Simulation summary

In the lab, AlSn3Zr5 (P63/mcm) shows a = 8.618, c = 5.866 Å (polycrystal, X-ray powder diffraction). When hexagonal AlSn3Zr5 (P6_3/mcm) is calculated with DFT (r2SCAN), the lattice constant a is 8.709 Å, the lattice constant c is 5.902 Å, the density is 7.190 g/cm³, the mean distance to the nearest neighbour is 2.880 Å and the mean distance from Al to its 8 nearest neighbours is 2.813 Å.
When AsNbSi (P4/nmm) is measured, a = 3.491, c = 7.899 Å (diffraction). When tetragonal AsNbSi (P4/nmm) is calculated with DFT-PBEsol, the lattice constant a is 3.475 Å and the lattice constant c is 7.876 Å.
When trigonal SSe2Sn3 (P-3m1) is calculated with DFT-PBEsol, the lattice constant a is 4.156 Å, the lattice constant c is 10.17 Å, the density is 5.962 g/cm³, the mean distance to the nearest neighbour is 2.924 Å and the shortest distance between two atoms is 2.884 Å.
When Fe7Ni (Cmmm) is calculated with DFT-PBEsol, the lattice constant a is 5.600 Å, the lattice constant b is 7.939 Å and the lattice constant c is 3.964 Å.
When a P_C center (site 2 of 2) in trigonal CNZr2 (P-3m1) (1 in 9) is calculated with DFT-PBE, the lattice constant a is 3.320 Å, the lattice constant c is 16.21 Å, the mean distance from the doped site to its 6 nearest neighbours is 2.487 Å and the change in volume per atom is 2.136 %.
We ran DFT-PBE on hexagonal BaBiLi (P-62m) and found that its lattice constant a is 8.384 Å and its lattice constant c is 5.074 Å.
We ran PBE+D3(BJ) on hexagonal SSeTi (P6_3mc) and found that its lattice constant a is 3.378 Å, its lattice constant c is 11.98 Å, its density is 4.455 g/cm³, its mean distance to the nearest neighbour is 2.467 Å and its mean spacing of the layers is 5.992 Å.
As measured, ZrSi2 (Cmcm) has a = 3.72, b = 14.76, c = 3.67 Å (diffraction, on the paper's own axes). We ran DFT (r2SCAN) on C49 zirconium disilicide and found that its lattice constant a is 3.688 Å, its lattice constant b is 14.86 Å and its lattice constant c is 3.666 Å.
When a P_S center (site 2 of 2) in 4H-zinc sulfide (P6_3mc) (1 in 16) is calculated with DFT (LDA), the lattice constant a is 3.728 Å, the lattice constant c is 12.33 Å, the mean distance from the doped site to its 4 nearest neighbours is 2.274 Å and the change in volume per atom is -0.091 %.
We ran DFT-PBEsol on Sc substituting for Zr in Ba2ZrTaO6 (Fm-3m) (1 in 4) and found that its lattice constant a is 8.261 Å, its mean distance from the doped site to its 6 nearest neighbours is 2.126 Å and its change in volume per atom is -0.441 %.
We ran DFT-PBE on trigonal C2MoSi (P3m1) and found that its lattice constant a is 3.118 Å, its lattice constant c is 5.575 Å, its density is 5.239 g/cm³, its mean distance to the nearest neighbour is 1.938 Å and its shortest distance between two atoms is 1.889 Å.
We ran DFT (r2SCAN) on trigonal CrN4NbW2 (P3m1) and found that its lattice constant a is 2.840 Å and its lattice constant c is 22.45 Å.
When orthorhombic HfN6Nb4Ta (Amm2) is calculated with DFT-PBEsol, the lattice constant a is 5.500 Å, the lattice constant b is 2.982 Å and the lattice constant c is 15.49 Å.
We ran DFT-PBEsol on Au substituting for Pt in PtNiSi2 (P4mm) (25% Au) and found that its lattice constant a is 3.283 Å, its lattice constant c is 4.875 Å, its mean distance from the doped site to its 6 nearest neighbours is 2.537 Å and its change in volume per atom is 1.595 %.
In experiments on TiSb2 (I4/mcm), a = 6.654, c = 5.806 Å (C16). When tetragonal titanium diantimonide (TiSb2) (I4/mcm) is calculated with DFT (r2SCAN), the lattice constant a is 6.702 Å, the lattice constant c is 5.799 Å, the density is 7.432 g/cm³, the mean distance to the nearest neighbour is 2.885 Å and the shortest distance between two atoms is 2.878 Å.
When tetragonal Co3NbRu3Ta (P4mm) is calculated with DFT (r2SCAN), the lattice constant a is 3.756 Å, the lattice constant c is 7.478 Å, the density is 11.87 g/cm³, the mean distance to the nearest neighbour is 2.594 Å and the mean distance from Nb to its 12 nearest neighbours is 2.678 Å.
When BiSbSeTe2 (R3m) is calculated with PBE+D3(BJ), the lattice constant a is 4.244 Å and the lattice constant c is 29.49 Å.
When a Ni_Cu center (12-fold site) in cuprostibite (dicopper antimonide) (under -1.5% of biaxial strain in the (001) plane, 1 in 16) is calculated with DFT-PBE, the lattice constant a is 3.972 Å, the lattice constant c is 6.196 Å, the mean distance from the doped site to its 12 nearest neighbours is 2.695 Å and the change in volume per atom is -0.656 %.
When Nb substituting for Hf in monoclinic HfO2 (P21/c) (25% Nb) is calculated with DFT-PBE, the lattice constant a is 5.121 Å, the lattice constant b is 5.166 Å, the lattice constant c is 5.328 Å, the mean distance from the doped site to its 7 nearest neighbours is 2.136 Å and the change in volume per atom is -0.974 %.
When MnFeGa2F10 (C2/m) is calculated with DFT-PBE, the lattice constant a is 10.07 Å, the lattice constant b is 3.787 Å, the lattice constant c is 10.07 Å, the density is 3.873 g/cm³, the mean distance to the nearest neighbour is 1.915 Å and the β of the conventional cell is 100.6 °.
When an As_S center in rhombohedral GaPSZn (R3m) (1 in 7) is calculated with DFT (r2SCAN), the lattice constant a is 3.836 Å, the lattice constant c is 18.97 Å, the mean distance from the doped site to its 4 nearest neighbours is 2.386 Å and the change in volume per atom is 0.860 %.
When rhombohedral Al4CuPt3 (R3) is calculated with DFT-PBEsol, the lattice constant a is 6.844 Å and the lattice constant c is 8.389 Å.
When InS (R3m) is calculated with PBE+D3(BJ), the lattice constant a is 3.880 Å and the lattice constant c is 24.11 Å.
We ran DFT-PBEsol on tetragonal Mo2Zr (I4_1/amd) (under -0.8% of biaxial strain in the (001) plane) and found that its lattice constant a is 5.282 Å and its lattice constant c is 7.617 Å.
We ran DFT-PBE on LaY (P3m1) and found that its lattice constant a is 3.678 Å, its lattice constant c is 11.86 Å, its density is 5.445 g/cm³, its mean distance to the nearest neighbour is 3.599 Å and its shortest distance between two atoms is 3.543 Å.
We ran DFT-PBEsol on TaMoC2 (Imm2) and found that its lattice constant a is 2.944 Å, its lattice constant b is 5.692 Å, its lattice constant c is 5.131 Å, its density is 11.62 g/cm³, its mean distance to the nearest neighbour is 2.186 Å and its shortest distance between two atoms is 2.184 Å.
We ran DFT-PBE on a B_C center (site 4 of 4) in tetragonal C3Si2 (I-4m2) (8.33% B) and found that its lattice constant a is 2.986 Å, its lattice constant c is 21.85 Å, its mean distance from the doped site to its 4 nearest neighbours is 1.933 Å and its change in volume per atom is 2.005 %.
We ran DFT-PBE on La substituting for Ba in Ba2SrO3 (P-3m1) (12.5% La) and found that its lattice constant a is 3.840 Å, its lattice constant c is 9.451 Å, its mean distance from the doped site to its 6 nearest neighbours is 2.523 Å and its change in volume per atom is -2.240 %.
When monoclinic N4OSeSi4 (Cm) is calculated with DFT-PBEsol, the lattice constant a is 5.478 Å, the lattice constant b is 9.624 Å and the lattice constant c is 4.837 Å.
We ran PBE+D3(BJ) on a Bi_Sn center (site 3 of 4) in monoclinic ordered SnS0.75Se1.25 (Cm) (12.5% Bi) and found that its lattice constant a is 24.54 Å, its lattice constant b is 3.802 Å, its lattice constant c is 6.581 Å, its mean distance from the doped site to its 6 nearest neighbours is 2.827 Å and its change in volume per atom is 1.002 %.
When Se substituting for As in Al4SbAs3 (P-43m) (1 in 12) is calculated with DFT-PBEsol, the lattice constant a is 5.803 Å, the mean distance from the doped site to its 4 nearest neighbours is 2.565 Å and the change in volume per atom is -0.026 %.
In experiments on AgAlS2 (I-42d), a = 5.707, c = 10.28 Å (chalcopyrite, 298 K). We ran DFT-PBEsol on chalcopyrite silver aluminum sulfide and found that its lattice constant a is 5.630 Å and its lattice constant c is 10.44 Å.